formula	symmetry	case	measured	theory	volume [Å3/atom]
Cu2Ge2MoTe5	P312	-	-	r2SCAN+rVV10	26.6
LaYGa2O6	P31m	-	-	r2SCAN meta-GGA	13.2
TiMn3RuP4	P21/m	-	-	r2SCAN+rVV10	13.5
AuGeNbO5	Cm	-	-	r2SCAN meta-GGA	13.7
NaSbO3	Cmcm	-	NaSbO3 (R-3): volume 12.92 Å³/atom (diffraction)	r2SCAN meta-GGA	11.8
FeInIrS5	P2/m	-	-	r2SCAN+rVV10	19.3
Cu2CoScO5	P63mc	-	-	r2SCAN+U	11.2
Tl2MoSe4	Pma2	-	-	r2SCAN meta-GGA	25.9
BiSnF5	Pc	no spin	-	r2SCAN+rVV10	15.2
SrSc3As3	Pnma	-	-	r2SCAN meta-GGA	24.6
CsMn2SbBr2	P222	-	-	r2SCAN meta-GGA	33.7
VO	Pmmn	-	VO (Fm-3m): volume 8.74 Å³/atom (diffraction)	HSE06 hybrid DFT	9.8
Ba3Ni2SeO9	R3m	-	-	r2SCAN+U	13.3
CdBeO2	Pca21	-	-	r2SCAN meta-GGA	10.0
Nb2MoO6	P21/m	-	-	HSE06 hybrid DFT	11.1
VO(PO4)	P4/n	-	VO(PO4) (Pnma): volume 11.87 Å³/atom (diffraction)	r2SCAN+rVV10	11.3